Computed values

With GGA-PBE, we obtain for CsCl-type TiRu a density of states within about 0.2 eV of the Fermi energy of 0.264 states/eV per atom and an average Fermi velocity of 6.896 10⁵ m/s.
With SevenNet-0 (machine-learned potential), we obtain for ordered LiTa₀.₅Nb₀.₅O₃ [P4/mmm] a mean atomic volume of 13 A^3/atom.
Calculations on MnN2O6 [Pa-3] (-1% uniaxial strain along [111]) with GGA-PBEsol yield a unit-cell parameter a of 7.632 Å, a crystallographic density Dx of 2.674 g/cm³, an average nearest-neighbor distance ⟨dNN⟩ of 1.361 Å, a minimum first-shell distance around N of 1.259 Å, a maximum first-shell N–neighbour separation r_max of 1.260 Å and an average Poisson strain of 0.262 %. As measured, unstrained MnN2O6 (phase not stated) has a density of 2.2 g/cm³. As measured, unstrained MnN2O6 (Pa-3) has a = 7.527 Å (diffraction).
With GGA-PBEsol, we obtain for LaYS₃ [P3m1] a calculated Eg (direct) of 2.157 eV. As measured, LaYS3 (P21/m) has a band gap of 2.0 eV (at an unstated temperature).
With GGA-PBE, we obtain for ScTaO4 [Cmmm] an isotropic aggregate VS of 3.763 km s⁻¹ and an elastic-constant Debye temperature TD of 542.8 K.
Calculations on Ge₂As₂STe₄ [Cm] (in the unit cell of Ge₂Sb₂STe₄) with GGA-PBE yield an average nearest-neighbor distance ⟨dNN⟩ of 2.596 Å and an average of the 6 shortest interatomic distances from the As site of 3.023 Å.
With GGA-PBEsol, we obtain for infinite-layer SrFeO₂ a density of states within about 0.2 eV of the Fermi energy of 0.467 states/eV per atom, an average Fermi velocity of 3.241 10⁵ m/s, an electron spin polarization in an energy window around EF of -71.05 % and a largest on-site spin moment of 2.992 μB. Experiment gives it an ordered moment of 3.6 μB (for Fe, at 10 K, by neutron diffraction, on a powder).
Calculations on Nb₂VCN₂ [I4mm] with MS2 yield a density of states within about 0.2 eV of the Fermi energy of 0.415 states/eV per atom, an electron spin polarization in an energy window around EF of 28.75 % and a largest on-site spin moment of 1.829 μB.